DFT results

[r²SCANh] Ag3PdIn2(SO4)6 (space group #2): volume per atom = 13.2 A^3/atom
[DFT (r2SCAN)] Ni2AlO4 (space group Fd-3m): volume per atom = 9.5 A^3/atom
[DFT (r2SCAN)] ScTi4N6 (space group #63): volume per atom = 10.1 A^3/atom
[DFT (r2SCAN)] chalcopyrite zinc germanium diphosphide (space group #122): volume per atom = 19.9 A^3/atom; vs experiment: volume = 20.05 Å³/atom (diffraction)
[DFT (r2SCAN)] BaBeH2F2 (space group #62): volume per atom = 13.3 A^3/atom
[DFT (r2SCAN)] BiHfTaO6 (space group #33): volume per atom = 13.2 A^3/atom
[r²SCAN+rVV10] Cs (space group Im-3m), no spin: volume per atom = 117.1 A^3/atom; vs experiment: Cs (Im-3m): volume = 110.45 Å³/atom (5 K, diffraction)
[r²SCAN+rVV10] RbCu(OH)4 (space group #12): volume per atom = 10.8 A^3/atom
[DFT (r2SCAN)] Lu20Pa3HfZrAl15C32 (space group #1): volume per atom = 13.7 A^3/atom
[hybrid DFT (HSE06)] CdIn2SiP4 (space group #82): volume per atom = 23.4 A^3/atom
[hybrid DFT (HSE06)] Ba3BiBO3 (space group #194): volume per atom = 25.2 A^3/atom
[DFT (r2SCAN)] BiAl(BO3)2 (space group #148): volume per atom = 10.2 A^3/atom
[hybrid DFT (HSE06)] Ba2OTe (space group #129): volume per atom = 32.2 A^3/atom; vs experiment: volume = 31.49 Å³/atom (200 K, diffraction)
[DFT (r2SCAN)] HgAs2O6 (space group #162): volume per atom = 11.5 A^3/atom; vs experiment: volume = 11.28 Å³/atom (293 K, diffraction)
[DFT (r2SCAN)] Zr3C2Sb2 (space group #166): volume per atom = 19.7 A^3/atom
[HSEsol] Cu7ScAl6O14 (space group #148): volume per atom = 10.1 A^3/atom
[DFT (r2SCAN)] Nb3AlC2 (space group P63/mmc): volume per atom = 13.4 A^3/atom
[DFT (r2SCAN)] Nb4FeOs3Sb4 (space group #215): volume per atom = 19.3 A^3/atom
[r²SCAN+rVV10] Pb3TiO6 (space group #36): volume per atom = 15.2 A^3/atom
[DFT (r2SCAN)] KNbN2 (space group #152): volume per atom = 18.2 A^3/atom
[DFT (r2SCAN)] Ru2VSi (space group Fm-3m): volume per atom = 12.8 A^3/atom
[DFT (r2SCAN)] Pt3AuSb8 (space group R-3): volume per atom = 23.6 A^3/atom
[DFT (r2SCAN)] BaMgO2 (space group R-3m): volume per atom = 14.7 A^3/atom
[r²SCANh] Ag8ReP7N16 (space group P-4): volume per atom = 11.4 A^3/atom
[DFT (r2SCAN)] LaCeLuPN5 (space group Fmmm): volume per atom = 12.7 A^3/atom
[r²SCAN+D4] Bi2AuTe5 (space group #166): volume per atom = 30.8 A^3/atom
[r²SCAN+rVV10] BeHf6Cl12 (space group #148): volume per atom = 22.4 A^3/atom
[DFT (r2SCAN)] Ta2NbCo3Si3 (space group Imm2): volume per atom = 14.6 A^3/atom
[DFT (r2SCAN)] TaPt5Si (space group #123): volume per atom = 15.5 A^3/atom
[DFT (r2SCAN)] Al2Cr2WO12 (space group #2): volume per atom = 14.5 A^3/atom
[DFT (r2SCAN)] Co3Ge2 (space group #62): volume per atom = 12.6 A^3/atom
[r²SCANh] LiNbO3-type zinc tin trioxide (space group #161): volume per atom = 11.1 A^3/atom